DFT results

HSE06@PBE predicts that Cd3SeS2 in Cmc21, #36 has a calculated smallest direct gap of 1.806 eV.
DFT (PBEsol) gives a V_{Ta}^{0} center in Al6WTa in P4/mmm, #123 (32-atom cell, from the pure elements) a defect formation energy of 1.8 eV.
PBE+D3(BJ) gives TiHfCl8 in P-1, #2 an energy of formation of -1.8 eV/atom.
DFT-LDA gives the (100) surface of Cu3Ni2 in C2/m, #12 (3.6 Å film) a net moment of 0.2 μB/atom.
DFT (PBE) gives a neutral Pd interstitial in BiPd in P63/mmc (32-atom cell, Pd-rich) (remark: doubtful) a defect formation energy of 0.2 eV.
r2SCAN meta-GGA gives a sheet of TaWMoS6 a density of states within about 0.4 eV of the Fermi level of 0.268 states/eV per atom.
In the lab, MgS (Fm-3m) shows a volume of 17.61 Å³/atom (diffraction). MACE-MPA-0+D3(BJ) (machine-learned potential) gives rock-salt MgS in Fm-3m a volume of 17 Å³/atom.
DFT (PBE) gives a Pt_{Te}^{0} center in PtSeTe in P3m1, #156 (27-atom cell) a mean outward shift of the defect site's first shell of neighbours of -0.197 Å and a largest shift of a host atom of 0.426 Å.